Simulation summary

Calculations on YAuGe [P63mc] with r2SCAN+D3 yield a unit-cell parameter a of 4.407 Å and a cell length c of 7.333 Å. Experiment gives it a = 4.41, c = 7.309 Å (diffraction).
Calculations on Cs2SO4 [Pnma, no. 62] with PBE0 yield a unit-cell parameter a of 8.384 Å, a lattice parameter b of 6.289 Å and a cell length c of 11.073 Å. Experimentally, it has a = 6.26 Å (oP28, on the paper's own axes).
With r2SCANh, we obtain for rock-salt NbC [Fm-3m] a unit-cell parameter a of 4.470 Å. As measured, it has a = 4.461 Å (γ, fcc (rock-salt)).
With HSEsol, we obtain for B6P [R-3m, no. 166] a unit-cell parameter a of 5.950 Å and a cell length c of 11.752 Å. When it is measured, a = 5.984, c = 11.85 Å (rhombohedral, hexagonal axes).
With PBE+D3, we obtain for scheelite-type EuWO4 (remark: D3 may have made this false) a unit-cell parameter a of 5.377 Å and a cell length c of 11.733 Å. In experiments on it, a = 5.411, c = 11.936 Å (scheelite type).
With vdW-DF-cx, we obtain for Ca4LaO(BO3)3 [Cm, no. 8] a unit-cell parameter a of 8.122 Å, a lattice parameter b of 16.017 Å, a cell length c of 3.614 Å and a β of 101.35 °. In the lab, it shows a = 8.166, b = 16.076, c = 3.631 Å (295 K, powder XRD, on the paper's own axes).
Calculations on Be4B [P4/nmm, no. 129] with B3LYP yield a unit-cell parameter a of 3.342 Å and a cell length c of 6.998 Å. When it is measured, a = 3.38, c = 7.06 Å (295 K).
Calculations on ScAlO3 perovskite with rVV10 yield a unit-cell parameter a of 5.276 Å, a lattice parameter b of 7.313 Å and a cell length c of 4.984 Å. In the lab, ScAlO3 (Pnma) shows a = 5.232, b = 7.205, c = 4.937 Å (283 K, diffraction, on the paper's own axes).
Calculations on NaSb [P2_1/c, no. 14] with MS2 yield a unit-cell parameter a of 6.779 Å, a lattice parameter b of 6.300 Å, a cell length c of 12.459 Å and a β of 117.99 °. Experimentally, it has a = 6.8, b = 6.34, c = 12.48 Å (experimental cell quoted from Crystal Structures 1, on the paper's own axes).
Calculations on Ba3ZnSb2O9 [P6_3/mmc, no. 194] with r2SCANh yield a unit-cell parameter a of 5.852 Å and a cell length c of 14.450 Å. Experimentally, it has a = 5.857 Å (6-layer polytype, 295 K, powder X-ray diffraction).
Calculations on SbAs [R3m, no. 160] with BEEF-vdW yield a unit-cell parameter a of 4.089 Å and a cell length c of 12.129 Å. Measurements on SbAs (R3m) find a = 4.066, c = 10.889 Å (single crystal, 295 K, single-crystal X-ray diffraction).
Calculations on pyrite-type CoSe2 with rVV10 yield a unit-cell parameter a of 5.950 Å. As measured, it has a = 5.859 Å.
Calculations on MnP-type PtGe [Pnma, no. 62] with HSE06+D3 yield a unit-cell parameter a of 5.698 Å, a lattice parameter b of 3.628 Å and a cell length c of 6.034 Å. As measured, PtGe (Pnma) has a = 5.75, b = 3.72, c = 6.11 Å (powder, X-ray diffraction, on the paper's own axes).
With r2SCAN, we obtain for B2 LuIr [Pm-3m, no. 221] a unit-cell parameter a of 3.341 Å. Experiment gives it a = 3.332 Å (diffraction).
With optB88-vdW, we obtain for WOF4 [P-1, no. 2] a unit-cell parameter a of 5.040 Å, a lattice parameter b of 8.621 Å, a cell length c of 8.651 Å, an angle between the b and c axes of 112.59 °, a β of 93.94 ° and a unit cell angle ∠(a, b) of 94.09 °.
Calculations on CaB6 [Pm-3m] with MS2 yield a unit-cell parameter a of 4.129 Å. In experiments on it, a = 4.151 Å.